trigonal InAl<sub>2</sub>N<sub>3</sub> (#164) | B3LYP | theoretical E<sub>gap</sub> 4.14 eV
tetragonal TaW<sub>5</sub>Rh<sub>2</sub> (#115) | DFT-r2SCAN | atomic volume 15.7 Å^3/atom
hexagonal TaWInC (#187) | DFT-HSE06 | ΔH<sub>f</sub> -0.15 eV per atom
monoclinic Cu<sub>2</sub>MgSiSeTe<sub>3</sub> (#8) | DFT-PBEsol | effective mass of electrons 0.10 m₀
orthorhombic ordered Ba<sub>0.5</sub>Ca<sub>0.5</sub>Mo<sub>2</sub>O<sub>4</sub> (#38), under uniaxial strain of +1.2% in the [001] direction | DFT-HSE06 | atomic volume 11.8 Å^3/atom
orthorhombic Na<sub>3</sub>HF<sub>2</sub> (#71), under uniaxial strain of -1.6% in the [001] direction | DFT-PBEsol | atomic volume 12.7 Å^3/atom
cubic Nb<sub>3</sub>WO<sub>8</sub> (#221), under uniaxial strain of +1.6% in the [111] direction | DFT-HSE06 | atomic volume 10.0 Å^3/atom
cubic FrCdCl<sub>3</sub> (#221) | DFT-PBEsol | K<sub>0</sub> 36 GPa
tetragonal ordered Rb<sub>0.5</sub>Na<sub>0.5</sub>LiSe (#99) | DFT-r2SCAN | atomic volume 24.7 Å^3/atom
cubic ordered Mg<sub>0.25</sub>Zn<sub>0.75</sub>Se (#215) | r2SCAN+D4 | static dielectric constant κ 8.6
tetragonal TiSi<sub>3</sub>C<sub>4</sub> (#115) | GFN1-xTB (tight binding) | directionally averaged hole effective mass (harmonic mean) 1.223 m₀ | isotropic shear modulus μ (Hill approximation) 85.69 GPa | isotropic Young's modulus in the Voigt–Reuss–Hill (VRH) scheme 222.7 GPa | elastic tensor component C<sub>11</sub> 362.7 GPa | elastic tensor component C<sub>12</sub> 75.33 GPa
hexagonal Sc<sub>2</sub>GeTe (#194) | DFT-HSE06 | frequency of the lowest Γ-point optical mode (negative values denote imaginary frequencies) 77.95 cm⁻¹
triclinic Co<sub>4</sub>SbAs<sub>3</sub>S<sub>4</sub> (#1) | PET-OMat-S+D3(BJ) (machine-learned potential) | isotropic shear modulus μ (Hill approximation) 99.09 GPa | isotropic Young's modulus in the Voigt–Reuss–Hill (VRH) scheme 241.3 GPa | highest Gamma-point phonon wavenumber of the calculated cell 404.5 cm⁻¹ | excess enthalpy over a mechanical mixture of Pca21 CoAsS and Pca21 CoSbS 18.64 meV per atom | Poisson's ratio ν<sub>H</sub> in the Hill approximation 0.218 | longitudinal sound speed in the polycrystalline material 6.370 km/s
TiPd7 (Fm-3m) | DFT-PBEsol (remark: without LO-TO splitting) | highest-frequency Γ mode without LO–TO splitting 243 cm⁻¹
tetragonal BeCu<sub>2</sub>SnTe<sub>4</sub> (#121) | LAK | N(E) within ~0.4 eV of E<sub>F</sub> 0.117 states/eV per atom
rhombohedral Al<sub>5</sub>P<sub>2</sub>As<sub>2</sub>Bi (#160) | r2SCAN-L | N(E) within ~0.2 eV of E<sub>F</sub> 0.049 states/eV per atom
rock-salt SrO (Fm-3m) | r2SCAN+D3(BJ) | relative permittivity ε<sub>r</sub> (electronic contribution, averaged over directions) 3.522 | orientationally averaged refractive index in the long-wavelength limit 1.877 | signed birefringence (n<sub>ε</sub> − n<sub>ω</sub>) 0.000 [measured: electronic permittivity 3.45 (rock-salt), refractive index 1.87 (at 589.3 nm, 293 K)]
tetragonal LaAgZnAl<sub>2</sub> (#119) | DFT-HSE06 (remark: without LO-TO splitting) | highest-frequency Γ mode without LO–TO splitting 350 cm⁻¹
trigonal CsK<sub>2</sub>F<sub>3</sub> (#164) | DFT (LDA) (remark: doubtful) | directionally averaged hole effective mass (harmonic mean) 3.673 m₀
tetragonal Hf<sub>2</sub>RuN<sub>3</sub> (#139) | OFR2 | ΔH<sub>f</sub> -1.31 eV per atom
tetragonal ZrRh<sub>2</sub>Ni (#123) | DFT-HSE06 | theoretical E<sub>gap</sub> 0.00 eV
cubic ordered Mg<sub>0.75</sub>Cd<sub>0.25</sub>Te (#215) | DFT-HSE06 | theoretical E<sub>gap</sub> 2.71 eV [measured: Mg0.75Cd0.25Te (alloy, F-43m): band gap 2.8 eV (film)]
rhombohedral Zr<sub>2</sub>In<sub>2</sub>N (#166) | DFT-PBEsol | K<sub>0</sub> 114 GPa
tetragonal TaRhPt<sub>2</sub> (#123) | SevenNet-l3i5 (machine-learned potential) | isotropic shear modulus μ (Hill approximation) 69.36 GPa | isotropic Young's modulus in the Voigt–Reuss–Hill (VRH) scheme 191.9 GPa | elastic tensor component C<sub>11</sub> 354.9 GPa | elastic tensor component C<sub>12</sub> 241.0 GPa | elastic tensor component C<sub>13</sub> 225.2 GPa | elastic tensor component C<sub>33</sub> 378.9 GPa
rhombohedral NaIrS<sub>2</sub> (#166) | CAM-B3LYP | theoretical minimum direct energy gap 5.209 eV
monoclinic ordered TlHf<sub>0.5</sub>Zr<sub>0.5</sub>S<sub>2</sub>Cl (#6) | DFT-PBEsol (remark: doubtful) | effective mass of electrons 0.80 m₀
orthorhombic GaAl<sub>5</sub>P<sub>6</sub> (#21) | DFT-PBEsol (remark: without LO-TO splitting) | highest-frequency Γ mode without LO–TO splitting 448 cm⁻¹
chalcopyrite silver gallium disulfide, under uniaxial strain of -0.75% in the [001] direction | WC | E(ε) − E(0) 0.109 meV per atom | σ<sub>uniaxial</sub> (tensile > 0) -0.212 GPa
rhombohedral Sc<sub>2</sub>Cu<sub>3</sub>In<sub>2</sub> (#166) | HSE12s | theoretical E<sub>gap</sub> 0.00 eV
wurtzite aluminium nitride (#186), -3.6% equibiaxial strain in (10-10) | PET-OMat-S+D3(BJ) (machine-learned potential) | atomic volume 9.9 Å^3/atom [measured: unstrained AlN (P63mc): volume 10.43 Å³/atom (diffraction)]
cubic Nb<sub>3</sub>W<sub>5</sub> (#229) | PET-MAD-S 1.6 (machine-learned potential) (remark: without LO-TO splitting) | highest-frequency Γ mode without LO–TO splitting 223 cm⁻¹
tetragonal Ti<sub>2</sub>CuNi<sub>3</sub>Al<sub>2</sub> (#115) | DFT (LDA) | ΔH<sub>f</sub> -0.59 eV per atom